Simulation summary

LaAuSn [P63mc], on the lattice of LaAuGe by r2SCAN meta-GGA -> mean NN distance 2.803 angstrom, mean distance between the tin site and the 3 closest atoms 2.642 angstrom
AlIn3 [I4/mmm] by rSCAN -> atomic volume 24.0 A^3/atom
CuAu-ordered In0.5Ga0.5P [#115] by DFT (PBEsol) -> v_t (polycrystal) 2.978 km s⁻¹, Debye temperature (elastic) 348.7 K
Al2CuRh [#123] by DFT (PBEsol) -> min. optical phonon freq. at Γ (imag. as negative) 133.2 1/cm, ab-plane electron-phonon resistivity at 300 K 11.34 micro-ohm cm, ρ_c (phonon-limited, 300 K) 8.823 micro-ohm cm, λ_ep 0.420, electron mean free path λ (300 K) 16.44 nm
Na2O [Fm-3m], at 2.5 GPa by PET-OMAD-S (machine-learned potential) (remark: without LO-TO splitting) -> highest phonon wavenumber at q = 0 (without LO–TO splitting) 302 1/cm
α-B6O by DFT (PBEsol) -> atomic volume 7.3 A^3/atom; vs experimental value: volume 7.37 Å³/atom (diffraction)
zinc-blende CdSe, biaxially strained by +1% in the (001) plane by bond-order (force field) -> atomic volume 27.8 A^3/atom; vs experimental value: unstrained CdSe (P63mc): volume 28.05 Å³/atom (diffraction)
C40 CrSi2 by DFT (PBE) -> atomic volume 11.9 A^3/atom; vs experimental value: volume 12.02 Å³/atom (diffraction)